According to PBE, the point defect V_Ge (q = 0) in ordered Ge0.5Si0.5O2 (space group Cmmm, no. 65) (24-atom cell) (remark: doubtful: the moment doesn't fit the electron count, so bands are partly filled on this k-mesh) has a theoretical widest gap near the Fermi level of 3.042 eV and a theoretical gap between filled and empty levels of 0.000 eV.
At the HSE06 level, Bi2GeSb2Te7 (space group P-3m1, no. 164) shows a theoretical widest gap near the Fermi level of 0.480 eV and a theoretical gap between filled and empty levels of 0.480 eV.
At the HSEsol level, C substituting for N (site 4 of 6) in Sc3Ga2AlN6 (space group Cm) (1 in 18) shows a theoretical widest gap near the Fermi level of 1.728 eV, a theoretical gap between filled and empty levels of 1.156 eV, a net spin moment of the cell of 1 μB and a largest spin moment on one atom of 0.393 μB.
At the PBEsol level, the point defect Co_Li in LiNO3 (space group R-3c, no. 167) (1 in 8) (remark: doubtful) shows a theoretical widest gap near the Fermi level of 1.133 eV.
According to PBE, the point defect N_O in cuprite (Cu2O) (25% N) has a theoretical widest gap near the Fermi level of 0.844 eV and a theoretical gap between filled and empty levels of 0.000 eV. When undoped Cu2O (cuprite, Pn-3m) is measured, the band gap is 2.0 eV.
At the HSE06 level, cubic perovskite CsCdF3 (space group Pm-3m) shows a theoretical widest gap near the Fermi level of 5.298 eV and a theoretical gap between filled and empty levels of 5.298 eV.
At the rSCAN level, ordered MoSe0.75S1.25 (space group Cm, no. 8) shows a theoretical widest gap near the Fermi level of 0.809 eV and a theoretical gap between filled and empty levels of 0.809 eV.
At the PBE+rVV10L level, a neutral Se vacancy (site 2 of 3) in beta-Ga2Se3 (space group Cc) (30-atom cell) shows a theoretical widest gap near the Fermi level of 1.212 eV and a theoretical gap between filled and empty levels of 1.212 eV. When undoped Ga2Se3 (β, Cc) is measured, the band gap is 2.04 eV (77 K, indirect, electroabsorption).
At the LDA level, the point defect S_Cl in ClPZr (space group P3m1, no. 156) (under +2.4% of biaxial strain in the (0001) plane, 1 in 9) shows a theoretical widest gap near the Fermi level of 1.378 eV and a theoretical gap between filled and empty levels of 0.000 eV.
At the r²SCAN level, the point defect S_N (site 4 of 8) in ordered Ge1.5Si1.5N4 (space group Cc, no. 9) (1 in 16) shows a theoretical widest gap near the Fermi level of 2.405 eV and a theoretical gap between filled and empty levels of 0.000 eV.
According to PBE0@PBE, AlB2Ga3P6 (space group Cm, no. 8) has a theoretical widest gap near the Fermi level of 2.201 eV and a theoretical gap between filled and empty levels of 2.201 eV.
According to PBE0, N substituting for O (next to 3 Ca and 3 Sr) in Sr2CaO3 (space group P-3m1) (under -2.4% of biaxial strain in the (0001) plane ({111} on the underlying cubic axes), 16.7% N) has a theoretical widest gap near the Fermi level of 1.377 eV, a theoretical gap between filled and empty levels of 0.000 eV, a net spin moment of the cell of 1 μB and a largest spin moment on one atom of 0.702 μB.
According to HSEsol, the point defect C_N (site 1 of 3) in AlGa5N6 (space group P31m, no. 157) (16.7% C) has a theoretical widest gap near the Fermi level of 2.917 eV and a theoretical gap between filled and empty levels of 0.000 eV.
At the r²SCAN level, the point defect Ge_Sn (q = 0) (site 1 of 2) in ordered Sn0.75Ge0.25O2 (space group Cmmm, no. 65) (48-atom cell) shows a theoretical widest gap near the Fermi level of 1.565 eV and a theoretical gap between filled and empty levels of 1.565 eV.
At the r2SCAN+rVV10 level, the point defect As_S (site 1 of 4) in ordered CdS0.8Se0.2 (space group Cm, no. 8) (1 in 12) (remark: doubtful: the moment doesn't fit the electron count, so bands are partly filled on this k-mesh) shows a theoretical widest gap near the Fermi level of 0.872 eV and a theoretical gap between filled and empty levels of 0.000 eV.
At the HSE06 level, Hf2KLaO6 (space group I-42m, no. 121) shows a theoretical widest gap near the Fermi level of 5.614 eV and a theoretical gap between filled and empty levels of 5.614 eV.
At the HSE06@PBE level, ordered Mg0.5Zn0.5O (space group R-3m, no. 166) shows a theoretical widest gap near the Fermi level of 4.647 eV and a theoretical gap between filled and empty levels of 4.647 eV. Experiment gives Mg0.5Zn0.5O (alloy, P63mc) a band gap of 4.5 eV (film).
At the HSE06@PBE level, the point defect Bi_Si in ordered Sn0.5Si0.5O2 (space group I-4, no. 82) (1 in 5) shows a theoretical widest gap near the Fermi level of 2.010 eV, a theoretical gap between filled and empty levels of 1.242 eV, a net spin moment of the cell of 1 μB and a largest spin moment on one atom of 0.117 μB.
At the WC level, the point defect Ga_Mg in ilmenite-type GeMgO3 (1 in 8) shows a theoretical widest gap near the Fermi level of 2.879 eV and a theoretical gap between filled and empty levels of 0.000 eV. Experiment gives undoped GeMgO3 (Pbca) an optical gap of 5.68 eV (polycrystal, 295 K, diffuse reflectance).
According to LDA, the point defect O_N (site 2 of 2) in β-N4Si3 (1 in 16) has a theoretical widest gap near the Fermi level of 3.722 eV and a theoretical gap between filled and empty levels of 0.000 eV. Experimentally, undoped N4Si3 (amorphous) has a band gap of 5.0 eV (298 K).
According to PBEsol, the point defect Si_Ge (q = 0) (site 8 of 8) in ordered Si0.5Ge0.5 (space group Pm, no. 6) (32-atom cell) has a theoretical widest gap near the Fermi level of 0.306 eV and a theoretical gap between filled and empty levels of 0.306 eV. As measured, Si0.5Ge0.5 (alloy, amorphous) has an optical gap of 1.45 eV (film, hydrogenated a-Si,Ge:H, about 50 at.% Ge, glow discharge, Tauc plot).
According to HSE06, the point defect P_As (next to 3 Al and 1 In) in Al2As3In (space group C222, no. 21) (1 in 12) has a theoretical widest gap near the Fermi level of 2.057 eV and a theoretical gap between filled and empty levels of 2.057 eV.
At the HSE06@PBE level, a neutral Se vacancy (site 3 of 3) in Cd2SeTe (space group P3m1) (36-atom cell) shows a theoretical widest gap near the Fermi level of 0.890 eV and a theoretical gap between filled and empty levels of 0.890 eV.
According to WC, AlO4ScZn (space group R3m, no. 160) (under -3% of biaxial strain in the (0001) plane (on the ordered crystal's own axes)) has a theoretical widest gap near the Fermi level of 3.350 eV and a theoretical gap between filled and empty levels of 3.350 eV.